Computed values

Crystal	Symmetry	Case	Functional	Remark	Result	experiment
Sn3Pb3S2Te4	Pm	+0.5% uniaxial strain along [100]	hybrid DFT (HSE06)	-	average volume per atom 31 Å³/atom	-
C5H5Cl3Ti	P21/m	at 2 GPa	HSE06+D3(BJ)	-	average volume per atom 12 Å³/atom	C5H5Cl3Ti (P21/m) at ambient pressure: volume = 14.71 Å³/atom (296 K, diffraction)
BaSn2Te3	P-3m1	-1.2% uniaxial strain along [0001]	PBE0	-	calculated minimum vertical band gap 1.351 eV	-
BeHg2Se2Te	P3m1	-	DFT (r2SCAN)	-	formation energy per atom -0.3 eV atom⁻¹	-
K5CuO2Te	P4/mmm	-	DFT (r2SCAN)	-	formation energy per atom -1.2 eV atom⁻¹	-
Li2Ti3VO8	P4332	-	PET-OMat-S (machine-learned potential)	not the ground state	bulk modulus K 118 GPa	-
C2Cl4N3P	Cmcm	-	HSE06+D3	-	longest N–neighbour distance in the first coordination sphere 1.332 angstrom	-
Mo4CrAlN2	P-6m2	-	DFT-PBEsol	-	average volume per atom 12 Å³/atom	-
Ti4Mn3Ru	Pmmm	-0.8% biaxial strain in the (001) plane	DFT (r2SCAN)	doubtful	average DOS within approximately ±0.2 eV of the Fermi level 0.692 states/eV per atom; spin polarisation near the Fermi level -68.90 %; largest local magnetic moment (spin contribution) 1.526 μB	-
MnPd2Ni	P4/mmm	-	DFT (LDA)	not the ground state	average DOS within approximately ±0.2 eV of the Fermi level 1.434 states/eV per atom; average Fermi velocity 2.530 10⁵ m/s; spin polarisation near the Fermi level -10.72 %; polycrystalline shear modulus in the Voigt-Reuss-Hill approximation 58.90 GPa; VRH-averaged elastic modulus E 158.6 GPa; stiffness matrix element C11 252.2 GPa	-
FeCo2PdNi4	P-4m2	-	SevenNet-l3i5 (machine-learned potential)	-	lowest Γ-point phonon frequency excluding acoustic modes (imaginary reported as negative) 121.3 cm-1	-
FeCo2Rh	I4/mmm	-	DFT-PBEsol	-	lowest Γ-point phonon frequency excluding acoustic modes (imaginary reported as negative) 177.6 cm-1	-
Ta2MoSe4Te2	P3m1	-	OFR2	-	average DOS within approximately ±0.2 eV of the Fermi level 0.682 states/eV per atom	-
GdNiO2	P4/mmm	at 12 GPa	DFT-PBEsol	-	average DOS within approximately ±0.2 eV of the Fermi level 0.331 states/eV per atom; average Fermi velocity 4.700 10⁵ m/s; spin polarisation near the Fermi level -2.86 %; largest local magnetic moment (spin contribution) 6.843 μB	-
Sr2SnP2	Immm	-	PET-OMAD-S (machine-learned potential)	-	bulk modulus K 53 GPa	-
Cs2BaCd2S4	C2/m	-	DFT (r2SCAN)	-	average volume per atom 33 Å³/atom	-
V3NbW2Ag2	Pmm2	at 3 GPa	SOGGA	-	average DOS within approximately ±0.2 eV of the Fermi level 1.016 states/eV per atom	-
Sc2BiSb	P-6m2	-	DFT-PBEsol	-	average volume per atom 26 Å³/atom	-
EuMg5	Cmmm	-	DFT (r2SCAN)	not the ground state	net spin moment 1.2 μ_B/atom	-
MnAl2Ge	Cmcm	-3% biaxial strain in the (010) plane	DFT-PBEsol	-	average volume per atom 14 Å³/atom	-
LaScPtPdZn4	Amm2	-	DFT-PBEsol	-	average DOS within approximately ±0.2 eV of the Fermi level 0.583 states/eV per atom	-
ordered Cd0.25Zn0.75O	R-3m	+2% biaxial strain in the (0001) plane, other dimensions held	DFT-PBEsol	-	median photon energy hν for optical transitions 5.920 eV; strain energy 9.347 meV per atom; average in-plane stress (tensile positive) 7.152 GPa	-
WRu3IrSi5	P4mm	-	vdW-DF-cx	doubtful: it includes the strain energy of another functional's geometry	formation energy per atom -0.4 eV atom⁻¹	-
Zr2NiRu	Pmc21	-	hybrid DFT (HSE06)	-	calculated energy band gap 0.0 eV	-
CdTa2O6	P42/mnm	-	vdW-DF2	doubtful: it includes the strain energy of another functional's geometry	formation energy per atom -2.8 eV atom⁻¹	-
LaHfNO2	I212121	at 2.5 GPa	PET-OMat-S+D3(BJ) (machine-learned potential)	-	ΔH relative to Pmma -128.0 meV per atom	-
Ag2SbScSe4	Ama2	-	DFT (r2SCAN)	-	formation energy per atom -0.6 eV atom⁻¹	-
B19 MoRh	-	+2% biaxial strain in the (100) plane	SevenNet-0 (machine-learned potential)	-	average volume per atom 15 Å³/atom	-
CoIn2TiO6	R3	+2.25% biaxial strain in the (0001) plane, other dimensions held	hybrid DFT (HSE06)	-	net spin moment 0.3 μ_B/atom	-
fluorite-type SnO2	Fm-3m	-	rev-vdW-DF2	-	formation energy per atom -1.6 eV atom⁻¹	SnO2 (tetragonal, P42/mnm): formation enthalpy = -577.63 kJ/mol (298 K)
ordered Ga0.2Al0.8P	I-4m2	on the lattice of GaAl4As5	MACE-MPA-0 (machine-learned potential)	-	bulk modulus K 55 GPa	-
PuIr3B2	P6/mmm	-	hybrid DFT (HSE06)	-	net spin moment 0.9 μ_B/atom	-